DFT results

According to DFT-PBEsol, the (100) surface of HfO2 in P42/nmc (7.1 Å film) has a distance between the film's outermost nuclei of 5.613 Å.
According to DFT-PBE, the neutral Se vacancy (site 2 of 3) in a sheet of Sb2Se3 (supercell size: 30 atoms) has an ionization potential of 4.96 eV.
At the DFT-PBEsol level, the (010) surface of BiSb3Te6 in Cm (8.5 Å film) shows an electron affinity of 4.35 eV.
According to r²SCAN+D3(BJ)-ATM+SOC, a Ga-for-Zn substitution (next to 1 Se and 3 Te) in CdZnSeTe in P1, triclinic (substituted fraction x = 1/6) (remark: doubtful: it includes the strain energy of another functional's geometry) has a substitution energy of 1.16 eV.
At the optB88-vdW level, Y substituting for Ba in BaSrF4 in R-3m (1 in 4) (remark: doubtful) shows a net spin moment of the cell of 0.111 μB and a largest spin moment on one atom of 0.010 μB.
Experiment gives bulk CoPt (phase not stated) a band gap of 0 eV (metallic, no gap). At the DFT-r2SCAN level, a (11-20) slab of CoPt intermetallic in R-3m, rhombohedral (9.3-Å-thick slab) shows a theoretical band gap of 0.00 eV.
At the HSE06@PBE level, the (0001) surface of α-quartz GeO2 in P3221 (9.6 Å film) shows an electron affinity of 4.53 eV.
According to revPBE+D3(BJ), Si3Ge3N8 in Pm, monoclinic has an energy of mixing from Si3N4 and Ge3N4 in the P63/m structure of 16.05 meV/atom.
At the DFT-PBEsol level, Zr2Ti2VN5 in Imm2 shows a density of states within about 0.4 eV of the Fermi level of 0.507 states/eV per atom, a spin polarisation near the Fermi level of 6.55 % and a largest spin moment on one atom of 0.328 μB.
Experimentally, Mn2V2O7 (alpha, triclinic, P-1) has an ordered moment of 5.19 μB (single crystal, for Mn, 4 K, single-crystal neutron diffraction refinement). According to AM05, manganese vanadium oxide (Mn2V2O7) in C2/m, monoclinic has a largest spin moment on one atom of 4.211 μB.
According to SevenNet-l3i5 (machine-learned potential), a neutral Ti vacancy in Mg2TiSiO6 in R3 (40-atom cell, from the pure elements) has a formation energy of 13.89 eV.
At the DFT-PBE level, a (11-20) slab of magnesium cadmium zinc sulfide (Mg2CdZnS4) in P3m1, trigonal (8.1-Å-thick slab) shows an ionization potential of 6.29 eV.
According to DFT-PBEsol, SnGe2Si in I2_12_12_1, orthorhombic has a mean distance from Sn to its 4 nearest neighbours of 2.613 Å.
At the DFT-r2SCAN level, a neutral native F interstitial in rubidium iridium fluoride (Rb2IrF6) in P-3m1, trigonal (supercell size: 27 atoms, reference: pure elements) (remark: doubtful: it includes the strain energy of another functional's geometry) shows a formation energy of -0.84 eV.
According to DFT-PBE, the neutral C vacancy (site 2 of 3) in tantalum niobium carbide (Ta3Nb2C5) in C2/m, monoclinic (supercell size: 30 atoms) has a density of states within about 0.4 eV of the Fermi level of 0.337 states/eV per atom.
At the DFT-PBE level, an As-for-Si substitution (next to 4 Pd and 2 Pt) in platinum palladium silicide (PtPdSi2) in P4mm, tetragonal (substituted fraction x = 1/16) shows a substitution energy of 1.14 eV.
At the DFT-r2SCAN level, the BN(110) surface in F-43m, cubic (19.1-Å-thick slab) shows an ionization potential of 6.94 eV.
According to DFT-PBEsol, a neutral Hf vacancy (site 2 of 2) in Hf2ZrSnO8 in Pmmm (24-atom cell) has a mean outward shift of the defect site's first shell of neighbours of 0.164 Å and a largest shift of a host atom of 0.464 Å.
According to DFT-PBE, the (0001) surface of β-Ge3N4 in P63/m (7.8 Å film) has a theoretical smallest direct gap of 0.700 eV.
According to PET-MAD-S 1.6 (machine-learned potential), potassium tungsten chloride (K2WCl6) in Fm-3m, cubic has a volume of 25.6 Å³/atom.
At the DFT-PBEsol level, Sb substituting for S in a sheet of In2SeS (25% Sb) shows a work function of 5.67 eV.
At the revPBE level, the Pd2GeSi(100) surface in Pmn2_1, orthorhombic (7.0-Å-thick slab) (remark: doubtful: it includes the strain energy of another functional's geometry) shows a surface energy of 1.12 J/m2.
According to HSE06@PBE, the LiInAsCl(11-20) surface in R3m, rhombohedral (8.4-Å-thick slab) has an ionization potential of 5.67 eV.
According to DFT (LDA), the Ni2GeSi(010) surface in Pmn2_1, orthorhombic (5.3-Å-thick slab) (remark: doubtful: it includes the strain energy of another functional's geometry) has a surface energy of 2.14 J/m2.
At the DFT-PBEsol level, Y2SSe2 in P-6m2, hexagonal (biaxially strained by -1% in the ordered crystal's own (0001) plane) shows a lattice constant a of 4.281 Å and a lattice constant c of 8.953 Å.
According to DFT-HSE06, a neutral S antisite on the W site in a sheet of tungsten sulfide (WS2) (supercell size: 36 atoms) has a theoretical gap between filled and empty levels of 0.881 eV.
At the PBE+D2 level, CSi3 in R-3, rhombohedral shows a density of states within about 0.4 eV of the Fermi level of 0.148 states/eV per atom.
At the DFT-PBEsol level, the (110) surface of LaSO in Cmce (8.0 Å film) shows an electron affinity of 1.74 eV.
Measurements on In2O3 (Ia-3) find an electron affinity of 4.3 eV. At the revPBE+D3(BJ) level, the corundum-type In2O3(0001) surface (7.3-Å-thick slab) shows an electron affinity of 4.92 eV.
According to PBE+D3(BJ), an ultrathin sheet of tin zinc selenide (SnZnSe2) in R3m, rhombohedral (layer count 2) has a mean distance to the nearest neighbour of 2.565 Å, a height between the outermost atoms of 12.77 Å and a mean spacing of the layers of 7.883 Å.
At the AM05 level, a N-for-O substitution in tetragonal SrWO4 (12.5% N-doped) shows a net spin moment of the cell of 1 μB and a largest spin moment on one atom of 0.505 μB.
According to rSCAN, a substitutional Ni atom in bcc Fe (12.5% Ni-doped) has a density of states within about 0.4 eV of the Fermi level of 0.594 states/eV per atom, a spin polarisation near the Fermi level of -53.28 %, a net spin moment of the cell of 19.52 μB and a largest spin moment on one atom of 2.801 μB.